First-principles data

TiIr in P4/mmm by mBEEF -> average volume per atom 14.5 A^3/atom; vs expt.: volume = 15.21 Å³/atom (diffraction)
Ba2Mg3Si in R-3m by LDA -> average volume per atom 27.2 A^3/atom
ordered GeAs0.25P0.75 in I4mm by vdW-DF3-opt1 -> average volume per atom 18.5 A^3/atom
SrTiF6 in R-3m by PBEsol -> average volume per atom 12.9 A^3/atom
delafossite ScCuO2 in R-3m by rigid-ion Morse (force field) -> average volume per atom 12.7 A^3/atom; vs expt.: volume = 12.75 Å³/atom (diffraction)
ordered Sn0.5Ge0.5Se0.25S0.5Te0.25 in Pm by r²SCAN+rVV10 -> average volume per atom 25.8 A^3/atom
ordered Mg0.4Cd0.6S0.6Te0.4 in R3m by PBEsol -> average volume per atom 27.6 A^3/atom
Mo3Nb3Pt2 in R32 by SevenNet-0 (machine-learned potential) -> average volume per atom 16.7 A^3/atom